* orthorhombic Ru$_{5}$CuAl$_{6}$ in Cmmm: PET-OMat-S (machine-learned potential) K$_{0}$ 180 GPa
* Sr4Zn3Si in Pmm2: optPBE-vdW enthalpy of formation -0.3 eV atom⁻¹
* orthorhombic ordered Sn$_{2.5}$Si$_{1.5}$Pb in Imm2, constrained to the Sn$_{5}$Ge$_{2}$Si$_{3}$ lattice: optB88-vdW density of states N(E) averaged over approximately E$_{F}$ ± 0.2 eV 0.175 states/eV per atom
* La2Fe2CSi2 in C2/m: r2SCAN enthalpy of formation -0.5 eV atom⁻¹
* orthorhombic Bi (bismuth) in Pnma, relaxed from Pnma: PBEsol (remark: doubtful: the k-mesh, or the interpolation on it, may be too coarse) density of states N(E) averaged over approximately E$_{F}$ ± 0.2 eV 0.449 states/eV per atom, mean Fermi velocity ⟨v$_{F}$⟩ 6.068 10⁵ m/s
* Zn2In2GaGe in P1, -0.8% biaxial strain in the (001) plane: HSE06 calculated electronic band gap 0.0 eV
* rhombohedral Cd$_{6}$S$_{5}$Se in R3m: PET-OMAD-S (machine-learned potential) elastic stiffness constant C$_{44}$ 13.72 GPa, isotropic Poisson ratio (VRH) 0.374, v$_{L}$ (polycrystal) 4.005 km/s, polycrystalline transverse sound velocity 1.798 km/s, Debye temperature derived from elastic moduli 205.8 K
* hexagonal Hf$_{4}$GaC$_{2}$Te in P-6m2: PET-OMat-S (machine-learned potential) G$_{VRH}$ 89.55 GPa, Young's modulus (Voigt–Reuss–Hill average) 219.9 GPa, elastic stiffness constant C$_{11}$ 251.9 GPa, elastic stiffness constant C$_{12}$ 71.67 GPa, elastic stiffness constant C$_{13}$ 84.37 GPa, elastic stiffness constant C$_{33}$ 227.5 GPa
* BiScTe3 in R3m: r2SCAN enthalpy of formation -0.4 eV atom⁻¹
* kyanite (Al$_{2}$SiO$_{5}$): PET-OMat-S (machine-learned potential) average volume per atom 9 Å³/atom; vs expt.: volume = 9.17 Å³/atom (diffraction)
* monoclinic ordered PbS$_{0.625}$Se$_{0.125}$Te$_{0.25}$ in P2/m, [001] axis strained by +4.5%, remaining dimensions unchanged: HSE06 mean nearest-neighbor separation 3.046 Å, minimum first-shell distance around S 2.995 Å, longest S bond length in the first coordination shell 3.142 Å
* rhombohedral Sc$_{6}$Zn$_{7}$ in R-3m: PBEsol minimum optical phonon frequency ω$_{min}$ at the Γ point (imaginary modes negative) 71.53 cm-1
* orthorhombic Mn$_{2}$Co$_{3}$NiAu$_{2}$N in Fmm2, -2.25% biaxial strain parallel to (001), zero out-of-plane strain: MACE-MPA-0 (machine-learned potential) strain energy per atom 14.93 meV atom⁻¹, average in-plane stress (σ$_{xx}$ + σ$_{yy}$)/2 (tensile > 0) -9.079 GPa
* tetragonal ScZrTaO$_{6}$ in P4$_{2}$nm: LDA calculated electronic band gap 3.1 eV
* VCr2CoRh4 in I4/mmm, at 1.5 GPa: PBEsol (remark: doubtful) average volume per atom 12 Å³/atom
* tetragonal La$_{2}$Ni$_{4}$Al$_{3}$Si in P-4m2: PBEsol+DMFT largest long-lived d-shell local moment in the paramagnetic state 0.084 Bohr magnetons, maximum equal-time d-shell moment 0.987 Bohr magnetons, quasiparticle mass enhancement 1.137
* Ca3MgO12 in C2: HSE06 calculated direct gap E$_{g}$,dir 4.737 eV, median optical excitation energy 12.40 eV
* tetragonal YAg$_{2}$Si$_{2}$ in I4/mmm: SCAN+rVV10 density of states N(E) averaged over approximately E$_{F}$ ± 0.2 eV 0.192 states/eV per atom
* orthorhombic Au$_{9}$Zn$_{2}$Cu in Cmmm: r2SCAN+rVV10 density of states N(E) averaged over approximately E$_{F}$ ± 0.4 eV 0.279 states/eV per atom
* tetragonal BaSr$_{2}$Ca$_{3}$ in P4/mmm, +2% (100) biaxial strain: HSE06 average volume per atom 52 Å³/atom
* monoclinic Ge$_{2}$ZrF$_{8}$ in C2/m, +1% strain applied along the [010] axis: HSE06 calculated electronic band gap 5.6 eV
* hexagonal ordered Mo$_{0.5}$W$_{0.5}$C in P-6m2: HSEsol average volume per atom 10 Å³/atom
* hexagonal ordered Hf$_{0.5}$Ti$_{0.5}$As$_{0.5}$Sb$_{0.5}$ in P6$_{3}$mc: r2SCAN calculated electronic band gap 0.0 eV
* monoclinic RhSb$_{2}$ (rhodium diantimonide) in P2$_{1}$/c, -2.4% strain applied along the [100] axis: N12 strain energy per atom 5.021 meV atom⁻¹, axial stress under uniaxial loading (tensile positive) -2.824 GPa
* rhombohedral Cu$_{3}$Ni$_{3}$C$_{2}$ in R32: r2SCAN density of states N(E) averaged over approximately E$_{F}$ ± 0.2 eV 0.403 states/eV per atom
* tetragonal ordered Sn$_{0.5}$Ge$_{2}$Si$_{0.5}$N$_{4}$ in I-4: PBEsol static ε$_{r}$ 13
* tetragonal Ba$_{2}$FePtN in P4/mmm, external pressure of 4 GPa: HSE06 calculated electronic band gap 0.0 eV
* orthorhombic tin(II) selenide in Pnma, -0.75% strain applied along the [001] axis: rev-vdW-DF2 (remark: doubtful) electron effective mass m* 0.15 m₀
* orthorhombic NpPt in Cmcm, +1% (001) biaxial strain: r2SCAN density of states N(E) averaged over approximately E$_{F}$ ± 0.2 eV 0.917 states/eV per atom, mean Fermi velocity ⟨v$_{F}$⟩ 3.786 10⁵ m/s, spin polarisation in the vicinity of the Fermi level 36.28 %, largest single-site spin moment (m$_{max}$) 3.678 Bohr magnetons, strain energy per atom 1.269 meV atom⁻¹, average in-plane stress (σ$_{xx}$ + σ$_{yy}$)/2 (tensile > 0) 0.887 GPa
* trigonal SnPt$_{2}$S$_{3}$Se$_{3}$ in P3m1, -0.8% (0001) biaxial strain: LDA directionally averaged hole effective mass (harmonic mean) 0.711 m₀
* trigonal H$_{8}$TiN$_{2}$F$_{6}$ in P-3m1: r2SCAN+D3(BJ) strong-absorption edge at α = 10 × 10⁴ cm⁻¹ 5.593 eV, reflectance at 589 nm 5.340 %, n(589 nm) 1.601, extinction coefficient κ (λ = 589 nm) 0.000, n(193 nm) 1.328, extinction coefficient κ (λ = 193 nm) 1.187
* Sn8TeS7 in Cm: r2SCAN+rVV10 enthalpy of formation -0.5 eV atom⁻¹